Simulation summary

[DFT (LDA)] Ag6InSn in #123: cell volume per atom = 17.6 Å³/atom
[DFT (LDA)] BiSb3S6 in #160: cell volume per atom = 23.1 Å³/atom
[PET-OMat-S (machine-learned potential)] Mg3Li2Au in #164, +1.5% biaxial strain in the (10-10) plane: cell volume per atom = 18.6 Å³/atom
[DFT-PBE] L12 TaCo3 in #221, at 3 GPa: cell volume per atom = 11.9 Å³/atom; vs experiment: TaCo3 (Pm-3m) at ambient pressure: volume 12.36 Å³/atom (diffraction)
[rev-vdW-DF2] ZrTi3O8 in #115, -3.6% biaxial strain in the (110) plane: cell volume per atom = 11.8 Å³/atom
[DFT-PBEsol] α-tungsten monoboride, +0.8% biaxial strain in the (001) plane: cell volume per atom = 10.4 Å³/atom; vs experiment: unstrained WB (I41/amd): volume 10.27 Å³/atom (diffraction)
[DFT-PBE] CdSbAlS4 in #82, at 1.5 GPa: cell volume per atom = 24.7 Å³/atom
[DFT-PBE] rock-salt BaSe in Fm-3m: cell volume per atom = 37.0 Å³/atom; vs experiment: volume 35.94 Å³/atom (diffraction)
[MACE-MPA-0 (machine-learned potential)] Y2MnCoO6 in #187 (remark: not the ground state): cell volume per atom = 12.9 Å³/atom
[Tersoff (force field)] SiGe in #187, +2% uniaxial strain along [11-20]: cell volume per atom = 21.5 Å³/atom
[SevenNet-l3i5 (machine-learned potential)] MnFe3 in #123, -2% biaxial strain in the (110) plane (remark: doubtful: it relaxed to a cell whose proportions differ from the given one's by over 8%): cell volume per atom = 11.1 Å³/atom
[DFT-PBEsol] Mn3Se2 in #99: cell volume per atom = 15.1 Å³/atom
[DFT-PBEsol] LaLuO3 (lanthanum lutetium oxide) in #156: cell volume per atom = 14.3 Å³/atom
[PET-MAD-S 1.6 (machine-learned potential)] Al3B2As3Sb2 in #160, at 4 GPa: cell volume per atom = 20.2 Å³/atom
[MACE-MPA-0 (machine-learned potential)] TiNbRu4 in F-43m: cell volume per atom = 15.5 Å³/atom
[DFT-PBEsol] GdScO3 in P3m1: cell volume per atom = 12.4 Å³/atom; vs experiment: GdScO3 (Pnma): volume 12.47 Å³/atom (diffraction)
[PET-OMat-S (machine-learned potential)] FeNiP2Br2 in #6, -2.4% biaxial strain in the (001) plane (remark: doubtful: it relaxed to a cell whose proportions differ from the given one's by over 8%): cell volume per atom = 17.4 Å³/atom
[DFT-PBE] GaAlNAs in P3m1: cell volume per atom = 16.6 Å³/atom
[DFT-PBEsol] Mg4SSe3 in #160: cell volume per atom = 25.2 Å³/atom
[DFT-PBEsol] NaTa3O8 in Pmmn, -1.2% uniaxial strain along [010]: cell volume per atom = 14.2 Å³/atom; vs experiment: unstrained NaTa3O8 (Ibam): volume 11.05 Å³/atom (diffraction)
[DFT-PBEsol] VFeC in P3m1, at 8 GPa: cell volume per atom = 9.5 Å³/atom
[DFT-PBEsol] Mg2CdZnTe4 in #156, P3m1 order with 40% unlike pairs: cell volume per atom = 32.2 Å³/atom
[DFT-PBE] Hf3CN2 in #164: cell volume per atom = 12.0 Å³/atom
[DFT-PBEsol] Fe2CoNi in Pmmm: cell volume per atom = 10.9 Å³/atom